Computed values

BaCF (C2/m), -1.2% isotropic strain within the (001) plane
functional: DD-RSH-CAM
computed direct band gap: 6.787 eV

SiC (I2$_1$2$_1$2$_1$), under 5 GPa
functional: DFT-PBEsol
remark: without LO-TO splitting
ω$_{max}$(Γ): 890 cm^-1
measured: SiC (3C (zinc blende), F-43m) at ambient pressure: highest zone-centre phonon = 797.5 cm⁻¹ (292 K, FTIR reflectance)